Simulation summary

[GGA-PBE] BePb4S4Se [Cm, #8]: volume = 27.2 Å^3/atom
[PET-OMAD-S (machine-learned potential)] Al2NP [P3m1, #156]: volume = 14.9 Å^3/atom
[GGA-PBE] Pb4SeTe3 [R-3m, #166], uniaxial strain ε = -1.5% along [11-20]: volume = 33.7 Å^3/atom
[GGA-PBE] In6PAs4Sb [Pm, #6], +1% biaxial strain parallel to (001): volume = 30.6 Å^3/atom
[vdW-DF-C09] ZrHfN2 [P-6m2, #187], uniaxial strain ε = +1.2% along [0001]: volume = 11.8 Å^3/atom
[revPBE] BeNaAs [P63/mmc, #194]: volume = 19.8 Å^3/atom [expt.: volume = 18.85 Å³/atom (diffraction)]
[PET-MAD-S 1.6 (machine-learned potential)] GaYInScN4 [P2/m, #10], uniaxial strain ε = +0.8% along [100]: volume = 12.3 Å^3/atom
[GGA-PBEsol] Mg3Hg2S4Se [R3m, #160]: volume = 24.4 Å^3/atom
[GFN1-xTB (tight binding)] GeSi4C5 [R3m, #160]: volume = 11.5 Å^3/atom
[GGA-PBEsol] V2TiLiO6 [Cm, #8]: volume = 10.3 Å^3/atom
[PET-OMat-S (machine-learned potential)] Pt3NiGeSi3 [Pm], at 5 GPa: volume = 14.5 Å^3/atom
[LDA] Ga4InSb5 [R3m, #160], uniaxial strain ε = -1% along [0001]: volume = 28.8 Å^3/atom